DFT results

PBE+U run on SbNiO2F2 (C2/c) finished: total magnetic moment per atom = 0.00 μ_B/atom
HSE03 run on CsCuSe2 (Cmcm) finished: theoretical E_g^dir = 1.385 eV
r²SCAN run on GeSi4C (Imm2), +2% uniaxial deformation along [001] finished: theoretical band gap E_g = 0.00 eV
RPBE run on PbMg3S2Se2 (Cmmm) finished: direction-averaged hole mass m_h (harmonic mean) = 0.542 m_e
PBE run on Cs4InNbBr12 (R-3m) (remark: doubtful) finished: electron effective mass = 2.67 m_e
PBEsol run on NaLiS2 (P3m1) finished: theoretical band gap E_g = 0.97 eV
PET-MAD-S 1.6 (machine-learned potential) run on 3C-SiC (remark: doubtful: it includes the strain energy of another functional's geometry) finished: ΔE relative to P-6m2 = -521.6 meV atom⁻¹
PBE run on GaAlNAs (Pmm2), +0.75% uniaxial deformation along [100] finished: theoretical band gap E_g = 0.00 eV
PBE run on Pb2ZrTiO6 (I4mm) finished: cell volume per atom = 14.0 Å^3/atom
PBE0@PBE run on Cs2HgO2 (I4/mmm), (001) plane strained biaxially by -2% finished: theoretical E_g^dir = 4.349 eV
PBEsol run on Zr2Ti3 (R-3m) finished: D(E) averaged from about 0.2 eV below to about 0.2 eV above E_F = 1.864 states/eV per atom
PBEsol run on GaAlNP (P3m1) (remark: doubtful) finished: C44 = 49.20 GPa, Poisson's ratio (Voigt–Reuss–Hill average) = 0.286, empirically predicted hardness H_V = 8.285 GPa, polycrystalline longitudinal sound velocity = 6.929 km s⁻¹, transverse wave speed c_T in a polycrystalline solid = 3.794 km s⁻¹, Debye temperature (elastic) = 505.9 K
PBE+D3(BJ)+U run on RbMg2AsS (I-4m2) (remark: without LO-TO splitting) finished: highest optical phonon frequency at Γ = 416 cm-1
PBE run on Ta (Fm-3m) (remark: doubtful: it includes the strain energy of another functional's geometry) finished: ΔE vs. BCC = 235.0 meV atom⁻¹
PBE+D3(BJ) run on cubic Si3N4 finished: formation energy per atom = -1.13 eV per atom; vs measured: formation enthalpy -776 kJ/mol, or -1.149 eV/atom (powder, oxide melt drop solution calorimetry)
PBEsol run on SrCdAsF (P4/nmm) finished: electron effective mass = 0.16 m_e